{"formula": "(010) orthorhombic Zn10Fe3 surface", "sg": "Fmm2, no. 42", "xc": "r²SCAN", "work function [eV]": 4.39}
{"formula": "tetragonal GaAgSe2", "sg": "I-42d, no. 122", "case": "temperature: 300", "xc": "Boltzmann equation in PET-MAD, on a structure that the potential relaxed and DFT didn't", "share of the lattice thermal conductivity that is tunnelling between modes at 300 K by the Boltzmann equation in a learned potential [%]": 12.65, "share of the heat-carrying phonons' scattering that is by four-phonon collisions at 300 K by the Boltzmann equation in a learned potential [%]": 27.1, "free path beyond which half of the heat is carried at 300 K by the Boltzmann equation in a learned potential [nm]": 13.8, "lattice thermal conductivity along a at 300 K by the Boltzmann equation in a learned potential [W/(m K)]": 0.99, "lattice thermal conductivity along b at 300 K by the Boltzmann equation in a learned potential [W/(m K)]": 0.99, "lattice thermal conductivity along c at 300 K by the Boltzmann equation in a learned potential [W/(m K)]": 0.85, "lab value": "thermal conductivity = 1.1 W/(m K) (single crystal, in the basal plane), thermal conductivity = 1 W/(m K) (single crystal, along c)"}
{"formula": "B2 ZnZr", "xc": "r²SCAN+rVV10", "volume [Å³ per atom]": 18.2, "lab value": "volume = 18.56 Å³/atom (diffraction)"}
{"formula": "orthorhombic AlCdSbTe", "sg": "Pca21, no. 29", "xc": "r²SCAN", "net magnetic moment [μB per atom]": 0.00}
{"formula": "orthorhombic Rb2SeS2", "sg": "Cmc21, no. 36", "xc": "Boltzmann equation in r²SCAN+rVV10", "share of the lattice thermal conductivity that is tunnelling between modes at 300 K by the Boltzmann equation in r2SCAN [%]": 13.09, "ratio of the best direction's lattice thermal conductivity to the worst's at 300 K by the Boltzmann equation in r2SCAN": 1.13, "lattice thermal conductivity in its worst direction at 300 K by the Boltzmann equation in r2SCAN [W/(m K)]": 0.80, "mean width of the phonons, as a share of their frequency, at 300 K by the Boltzmann equation in r2SCAN [%]": 4.91, "mean lattice thermal conductivity at 300 K by the Boltzmann equation in r2SCAN [W/(m K)]": 0.84}
{"formula": "orthorhombic Ta3Ti2B6", "sg": "Cmmm, no. 65", "xc": "r²SCAN", "net magnetic moment [μB per atom]": 0.00}
{"formula": "rhombohedral MoY6O12", "sg": "R-3, no. 148", "xc": "Boltzmann equation in r²SCAN", "share of the lattice thermal conductivity that is tunnelling between modes at 300 K by the Boltzmann equation in r2SCAN [%]": 15.48, "ratio of the best direction's lattice thermal conductivity to the worst's at 300 K by the Boltzmann equation in r2SCAN": 1.33, "lattice thermal conductivity in its worst direction at 300 K by the Boltzmann equation in r2SCAN [W/(m K)]": 3.25, "mean width of the phonons, as a share of their frequency, at 300 K by the Boltzmann equation in r2SCAN [%]": 2.94, "mean lattice thermal conductivity in r2SCAN at 300 K [W/(m K)]": 3.61}
{"formula": "monoclinic SbAsTe3", "sg": "C2/m, no. 12", "case": "temperature: 900, carriers: electrons, doping: 19", "xc": "phonons at Γ and the response to a field (r²SCAN+rVV10)", "static permittivity, as AMSET was given it": 99.6, "polar phonon's effective energy [meV]": 15}
{"formula": "orthorhombic WCs2O4", "sg": "Pnma, no. 62", "xc": "HSE", "net magnetic moment [μB per atom]": 0.00}
{"formula": "monoclinic Ti3Sr2O8", "sg": "C2/m, no. 12", "xc": "G0W0 from r²SCAN (with r²SCAN's spin-orbit coupling added)", "computed least direct gap by G0W0 with spin-orbit coupling [eV]": 3.91, "computed excess of the least direct gap over the band gap by G0W0 with spin-orbit coupling [eV]": 0.24}
{"formula": "V6C2N", "sg": "P-31m", "xc": "r²SCAN", "coherence length without defects in r2SCAN [nm]": 787, "London penetration depth without defects in r2SCAN [nm]": 70, "product of λ and the phonons' mean square energy in r2SCAN [meV²]": 573, "logarithmic mean energy of the phonons that couple [meV]": 31.6}
{"formula": "monoclinic BaAgS2O8", "sg": "C2/m, no. 12", "xc": "r²SCAN", "computed band gap [eV]": 0.83}